crystal; symmetry; system; experiment; functional; remark; result
C₅H₅NO₃S; P2₁/c; under 4 GPa pressure; -; HSE06+D3(BJ); doubtful; harmonic mean of the directional hole effective masses 3.730 m_e
SnSi₃Sb₄S₄; P1; -; -; PET-OMat-S+D3(BJ) (machine-learned potential); -; cell volume per atom 26.3 Å³ per atom
Ag₂CoSiTe₄; I4̄; -; -; PET-OMat-S (machine-learned potential); not the ground state; heat of formation -0.03 eV per atom
Pt₃TiTeSe₇; P3m1; under 1 GPa pressure; -; HSEsol; -; theoretical band gap 0.00 eV
CTe₂; Pnma; -; -; r2SCAN+D3(BJ); doubtful; cell length a 9.142 Å
C2H8ClNOGe; P-1; at 4.5 GPa; -; r2SCAN+D3(BJ); -; average electron effective mass 1.22 m_e
UIr₃B₂; P6/mmm; uniaxially strained by +0.5% along [0001]; -; r²SCAN; doubtful; lowest zone-center optical phonon frequency (negative if imaginary) 63.76 1/cm
Ca₂GeS₄; P2₁/m; in the Sr₂GeS₄ lattice; -; HSE06; -; theoretical lowest direct bandgap 3.316 eV
WCu₈; I4/mmm; -; -; PET-OMat-S (machine-learned potential); -; cell volume per atom 12.5 Å³ per atom
Pb₄SSe₂Te; Fmmm; -; -; GFN1-xTB (tight binding); -; E − E(I4̄m2 ordering) -13.18 meV/atom
HfZr₂SiO₈; Pmmn; -; -; r²SCAN; -; "harmonic mean of the directional hole effective masses 2.241 m_e; median optical transition energy 9.382 eV"
orthorhombic BaCu₂Se₂; -; biaxial ε_∥ = +3%, (001) plane; unstrained BaCu2Se2 (Pnma): band gap 1.63 eV (diffuse reflectance); evGW@r2SCAN; -; theoretical band gap 1.30 eV
WRu₃FeSi₅; P4mm; -; -; PBEsol; -; heat of formation -0.51 eV per atom
Pt₅Ga₃; Pbam; uniaxially strained by -2% along [001]; -; r2SCAN+SOC; -; density of states within about 0.4 eV of the Fermi energy 0.277 states/eV per atom
MgTa3Fe8; R3m; -; -; BEEF-vdW; -; "density of states within about 0.4 eV of the Fermi energy 0.939 states/eV per atom; degree of spin polarisation around E_F -9.37 %; largest atomic spin magnetic moment 1.893 Bohr magnetons"
C15 ZrFe2; Fd-3m; -; ordered moment 1.56 μB (MgCu2 type, for Fe); MS-B86bl; -; "density of states within about 0.2 eV of the Fermi energy 0.632 states/eV per atom; degree of spin polarisation around E_F -7.47 %; largest atomic spin magnetic moment 2.094 Bohr magnetons"
TaMoRuNi₅; Pmm2; -; -; SevenNet-0 (machine-learned potential); -; B_0 229 GPa
Co₂N; P4₂/mnm; -; -; r²SCAN; -; density of states within about 0.2 eV of the Fermi energy 0.829 states/eV per atom
Ca3PSb; Pmmn; -; -; r²SCAN; -; "harmonic mean of the directional hole effective masses 0.490 m_e; median optical transition energy 3.540 eV"
Hg₄ZnSe₄Te; Imm2; biaxial ε_∥ = -2%, (001) plane; -; PBEsol; -; cell volume per atom 28.4 Å³ per atom
Ca₂LaInS₄; P2/m; biaxial ε_∥ = -1.2%, (001) plane; -; PBEsol; -; theoretical band gap 0.00 eV
ZrRh₅; Cmmm; -; -; r²SCAN; -; "density 11.33 g/cc; mean nearest-neighbour distance 2.706 Å; cell length a 3.880 Å; b lattice parameter 11.79 Å; length of lattice vector c 3.883 Å; mean bond length between the Zr site and its 12 nearest neighbours 2.775 Å"
Ca₂GeTe₄; P2₁/m; -; -; PET-OMat-S (machine-learned potential); -; lowest zone-center optical phonon frequency (negative if imaginary) -51.81 1/cm
alpha-MoB; -; under 2 GPa pressure; -; PBEsol; -; density of states within about 0.2 eV of the Fermi energy 0.324 states/eV per atom